First-principles data

With DFT-HSE06, we obtain for In2WO6 in P321 a computed direct gap Eg^dir of 4.23 eV. Calculations on RbLuO2 in R-3m with DFT-HSE06 yield a computed direct gap Eg^dir of 5.25 eV. With DFT-HSE06, we obtain for PbLa2TeO8 in P-1 a computed direct gap Eg^dir of 2.91 eV. With DFT-HSE06, we obtain for c-boron nitride a computed direct gap Eg^dir of 10.59 eV. When BN (hexagonal (h-BN), P63/mmc) is measured, the smallest direct gap is 6.4 eV (film, 300 K, photocurrent spectroscopy).